- Ru2MnMg [#166]: PBEsol heat of formation 0.16 eV per atom
- 1T-VS2 [#164]: r²SCAN+D3(BJ) volume per atom 16.8 Å3/atom
- Sn2Si2CGe3 [#35]: MS-PBEl (remark: doubtful: it includes the strain energy of another functional's geometry) heat of formation 0.35 eV per atom
- SnBa5S6 [#12], biaxially strained by -3% in the (100) plane: r²SCAN calculated band gap 2.04 eV
- CuClI [#2], ordered P-1 structure with 54% unlike-atom pairs: r²SCAN DOS near EF (about ±0.4 eV) 0.514 states/eV per atom
- Bi2AuS3F [#11], lattice fixed to that of AgBi2S3F: EV93 calculated Eg (direct) 1.012 eV
- Ga4Al4As6BiSb [#6]: HSEsol calculated Eg (direct) 0.190 eV
- Ag8Ni [#139]: SG4 (remark: doubtful: the k-mesh, or the interpolation on it, may be too coarse) DOS near EF (about ±0.2 eV) 0.346 states/eV per atom
- VPrOSe2 [#12]: HSE06 maximum spin magnetic moment on a single atom 1.914 μB
- reidite (ZrSiO4) [#88]: PBEsol (remark: doubtful) electron band mass 3.44 m0
- Fe2AgSbTe4 [#42]: LDA (remark: not the ground state) net magnetic moment μ 0.80 μB/atom
- Ni4Pt4Mn [#139]: PBEsol ρ 15.36 g/cc, nearest-neighbor distance averaged over all atoms 2.572 Å, lattice constant a 7.941 Å, lattice constant c 3.669 Å, mean distance between the manganese site and the 12 closest atoms 2.649 Å
- 1T-TiSe2 [P-3m1]: LDA volume per atom 20.3 Å3/atom; vs measured: volume = 21.80 Å³/atom (diffraction)
- Bi2S3 [Pccn]: PBEsol harmonic average of the effective mass of holes over crystal directions 0.435 m0
- gamma′-AlNi3 [#221], biaxially strained by +1% in the (001) plane: EAM (force field) strain energy 1.010 meV per atom, direction-averaged in-plane stress σip (positive for tension) 1.233 GPa
- In2Si2O7 [C2/m], -1.5% biaxial strain in the (010) plane: PBEsol electron band mass 0.36 m0
- GaMn2S4 [#227]: r²SCAN (remark: not the ground state) DOS near EF (about ±0.4 eV) 0.342 states/eV per atom, spin polarisation near the Fermi level 92.49 %, Hill shear modulus 33.38 GPa, Young's modulus (Voigt–Reuss–Hill average) 88.53 GPa, elastic tensor component C11 112.5 GPa, elastic tensor component C12 71.12 GPa
- In3Se2S [#156]: MACE-MPA-0+D3(BJ) (machine-learned potential) volume per atom 29.2 Å3/atom
- CoAl2Ru2 [#160]: MACE-MPA-0 (machine-learned potential) lowest optical phonon frequency at Γ (imaginary shown as negative) 81.82 1/cm
- GaSb [#205]: PET-OMAD-S (machine-learned potential) HV (empirical estimate) 3.782 GPa, polycrystalline longitudinal sound velocity 3.626 km s⁻¹, polycrystalline transverse sound velocity 2.025 km s⁻¹, Debye temperature from elastic wave velocities 226.5 K; vs measured: GaSb (F-43m): microindentation hardness = 4.48 GPa, longitudinal speed of sound = 4.26 km/s (298 K), transverse speed of sound = 2.52 km/s, Debye temperature = 266 K (referred to 0 K)
- Fe5NbHf4 [#123], ferromagnetic configuration: BLYP (remark: doubtful: it includes the strain energy of another functional's geometry) heat of formation -0.18 eV per atom
- PbCoRh2 [#139], sheared by +1.5% between the [001] and [100] axes: r²SCAN (remark: doubtful: it relaxed to a cell whose proportions differ from the given one's by over 8%) DOS near EF (about ±0.2 eV) 0.363 states/eV per atom, average Fermi velocity 5.970 10⁵ m/s, spin polarisation near the Fermi level -10.03 %, maximum spin magnetic moment on a single atom 2.114 μB, strain energy 0.855 meV per atom, shear stress component 1.188 GPa
- Ir2MgC6 [#65]: PBEsol heat of formation 2.03 eV per atom
- SnHf3Cd4O12 [#2], uniaxial [001] strain of +3%, laterally clamped: r²SCAN median energy of optical excitations 8.140 eV, strain energy 10.12 meV per atom, uniaxial stress (+ tensile, − compressive) 8.829 GPa